{"compound": "MgNiP2O7", "space_group": "C2", "method": "r2SCAN+U", "bulk modulus [GPa]": 140}
{"compound": "Ni3Pa", "space_group": "P63/mmc, no. 194", "method": "r2SCAN", "bulk modulus [GPa]": 179}
{"compound": "HgAgPm2", "space_group": "Fm-3m, no. 225", "method": "r2SCAN+rVV10", "bulk modulus [GPa]": 69}
{"compound": "Li2GeTe3", "space_group": "Cmc21, no. 36", "method": "r2SCAN+rVV10", "bulk modulus [GPa]": 25}
{"compound": "CaZnSiO4·H2O", "space_group": "Cc, no. 9", "method": "r2SCAN", "bulk modulus [GPa]": 97}
{"compound": "CuFe2V3O12", "space_group": "P-1", "method": "r2SCAN+U", "bulk modulus [GPa]": 78}
{"compound": "Mo5SiB2", "space_group": "I4/mcm", "measured": "bulk modulus 277 GPa (single crystal, isotropic average of single-crystal elastic constants)", "method": "r2SCAN", "bulk modulus [GPa]": 285}
{"compound": "AgZnInTe3", "space_group": "C222", "method": "r2SCAN", "bulk modulus [GPa]": 45}